Simulation summary

GFN1-xTB (tight binding) run on beta-silicon nitride, neutral O interstitial defect, 28-atom host supercell finished: computed widest DOS gap near the Fermi level EF = 4.651 eV, computed HOMO-LUMO gap = 4.651 eV [lab value: undoped Si3N4 (amorphous): band gap = 5.0 eV (stoichiometric)]
r2SCAN+rVV10 run on Sr2FeH6 (space group Fm-3m), neutral Fe interstitial, 36-atom cell (remark: doubtful: the moment doesn't fit the electron count, so bands are partly filled on this k-mesh) finished: net spin magnetic moment per cell = 2.671 μ_B, largest atomic spin magnetic moment = 2.136 μ_B
r2SCAN run on BiSeI (space group Pnma) finished: lattice parameter along the a axis = 8.954 Å, lattice constant b = 4.258 Å, c-axis lattice parameter = 11.04 Å, density = 6.547 g/cm^3, ⟨dNN⟩ = 2.889 Å, mean bond length at the I site for 2-fold coordination = 3.232 Å [lab value: a = 8.707, b = 4.22, c = 10.584 Å (on the paper's own axes), density = 7.16 g/cm³ (298 K, X-ray)]
WC run on BaTiSe2H2 (space group Pmm2, #25), Bi-for-Se substitution (6-fold site), 1 out of 8 (remark: doubtful) finished: net spin magnetic moment per cell = 0.023 μ_B, largest atomic spin magnetic moment = 0.004 μ_B
r2SCAN run on Al2B4P3N3 (space group C2, #5) (remark: doubtful) finished: D(E) averaged from about 0.4 eV below to about 0.4 eV above EF = 0.176 states/eV per atom
vdW-DF-C09 run on NbWS2Se2 (space group P3m1, #156), N-for-S substitution (next to 3 Nb), 1 out of 8 (remark: doubtful: it includes the strain energy of another functional's geometry) finished: substitution energy = 0.9 eV
PET-OMat-S (machine-learned potential) run on ScBiSb2Te6, neutral Te-site vacancy (site 4 of 6) in a sheet, 20-atom cell, μi = μi(pure element) finished: ΔEf = 2.0 eV
HSE06@PBE run on Bi2SSeTe (space group R3m), sheet, 2 layers (remark: doubtful) finished: E_vac − E_VBM = 5.9 eV